Computed values

Calculations on LaPdBiSb (P4/nmm) (in the LaAgBiSb lattice) with DFT-PBE yield a nearest-neighbor distance averaged over all atoms of 3.010 Å and an average distance from the Pd site to its 12 nearest neighbors of 3.125 Å.
With HSE06@PBE, we obtain for ZrHfSiO6 (P2) (at 1 GPa) a theoretical minimum direct band gap of 6.492 eV.
Calculations on Si4Ge3C (P-43m) (+2% biaxial strain in the (111) plane) with DFT-PBEsol yield a cell volume per atom of 18.5 Å^3/atom.
With DFT-PBEsol, we obtain for MoW2S9 (Cmmm) (at 1 GPa) a density of states N(E) averaged over approximately EF ± 0.4 eV of 0.584 states/eV per atom.
Calculations on HfZr2CN2 (I4mm) (under biaxial strain of +1.6% in the (001) plane) with PW91 yield a cell volume per atom of 12.7 Å^3/atom.
Calculations on Mg2GeSiN4 (P21) (+0.5% biaxial strain in the (010) plane) with PBE0@PBE yield a theoretical Eg of 5.47 eV.
Calculations on Pb3S2Se (P31m) with DFT (LDA) (remark: doubtful: it includes the strain energy of another functional's geometry) yield a formation energy per atom of -0.40 eV per atom.
Experiment gives YBa2Cu3O7 (Pmmm) a volume of 13.24 Å³/atom (diffraction). With DFT-PBEsol, we obtain for orthorhombic YBa2Cu3O7 a cell volume per atom of 13.1 Å^3/atom.